Calculated properties

* PbMgPF (P4/nmm, tetragonal): r2SCAN+rVV10 CBM effective mass 0.53 m_0
* CdAt2 (R-3m, rhombohedral): HSE theoretical VBM–CBM gap 2.01 eV
* C2H4N2S2 (P21/c): rVV10 (remark: doubtful) hole conductivity effective mass (directional harmonic mean) 2.476 m_0
* YCu (Cmcm, orthorhombic): HSE density of states N(E) averaged over approximately EF ± 0.2 eV 0.627 states/eV per atom, mean Fermi velocity ⟨vF⟩ 3.821 10⁵ m/s, Voigt–Reuss–Hill shear modulus 22.47 GPa, aggregate Young's modulus Y (VRH) 60.46 GPa, Poisson's ratio (Hill) 0.345, longitudinal sound velocity vl (polycrystalline) 4.069 km/s; vs experimental value: YCu (Pm-3m): Poisson's ratio = 0.3 (from measured elastic constants)
* LiH3O2 (C2/m, monoclinic): r2SCAN+D3(BJ) cell volume per atom 7.1 Å3/atom; vs experimental value: volume = 7.59 Å³/atom (diffraction)
* Mg3HgZn4Se8 (P3m1), -1% biaxial strain in the (0001) plane: HSE theoretical VBM–CBM gap 1.53 eV
* LiGeBiS3 (P3m1, trigonal): SCAN0 theoretical smallest valence-to-conduction band gap at the same k-point 2.432 eV
* Sr3Ga3Si2SbO14 (P321, trigonal): WC CBM effective mass 0.42 m_0
* MgBe3Se4 (P-43m, cubic), (001) biaxial strain, ε = +3%: GGA-PBEsol hole conductivity effective mass (directional harmonic mean) 0.437 m_0, E_strained − E_unstrained 10.01 meV/atom, mean biaxial stress (tension positive) 2.744 GPa
* Cr3Si-type Mo3Si: LAK formation energy -0.29 eV atom⁻¹; vs experimental value: formation enthalpy = -117 kJ/mol (298 K)
* MgSc3O (Cmcm): TM (remark: doubtful: it includes the strain energy of another functional's geometry) formation energy -1.24 eV atom⁻¹
* Nb2RhCu3Al2 (P3m1, trigonal), fixed Hf2RhCu3Al2 cell: HSE theoretical VBM–CBM gap 0.00 eV